First-principles data

According to r²SCAN, Heusler TiCo2Ga has a lattice parameter along the a axis of 5.795 Å, a mass density of 8.038 g/cm³ and an average nearest-neighbor distance of 2.509 Å. In experiments on TiCo2Ga (Fm-3m), a = 5.844 Å (diffraction).
According to GGA-PBEsol, InAl5PSb5 [P3m1] has a Hill-averaged shear modulus GH of 27.40 GPa, a VRH-averaged elastic modulus E of 70.41 GPa, an elastic constant C11 of 94.07 GPa, an elastic constant C12 of 37.10 GPa, an elastic constant C13 of 30.32 GPa and an elastic constant C33 of 107.0 GPa.
According to HSE, Cd2AsN3 [Cmc21] (at the lattice parameters of Mg2AsN3) has a calculated minimum direct energy gap of 2.872 eV.
According to MACE-MPA-0+D3(BJ) (machine-learned potential), HfZrO4 [P21/c] has a formation energy of -3.64 eV atom⁻¹.
At the MACE-MPA-0 (machine-learned potential) level, Y3O4Br [P4/mmm] shows a frequency of the lowest Γ-point optical mode (negative values denote imaginary frequencies) of -37.28 1/cm.
According to r²SCAN, V5Zn2Al [I4/mmm] (remark: doubtful: the cell is unstable against strain in DFT) has an elastic constant C11 of 179.5 GPa, an elastic constant C12 of 200.5 GPa, an elastic constant C13 of 107.0 GPa, an elastic constant C33 of 281.0 GPa and an elastic constant C44 of 99.09 GPa.
According to TPSS, Ba2RhPdSn4 [Amm2] (remark: doubtful: the k-mesh, or the interpolation on it, may be too coarse) has a D(E) averaged from about 0.2 eV below to about 0.2 eV above EF of 0.456 states/eV per atom.
At the r²SCAN level, ScTi2VO6 [R3] (R3 configuration, 100% heteroatomic pairs) shows a volume of 10.8 Å³ per atom.
At the HSE03 level, GaBSbAs [Pmm2] shows a calculated VBM–CBM gap of 0.00 eV.
At the SevenNet-0 (machine-learned potential) level, VCo4Ga3 [Cmcm] shows a volume of 12.0 Å³ per atom.
At the r²SCAN level, CaSnS3 [Cmcm] shows a formation energy of -1.23 eV atom⁻¹.
According to SOGGA, TiAg2Al [Fm-3m] has a formation energy of -0.12 eV atom⁻¹.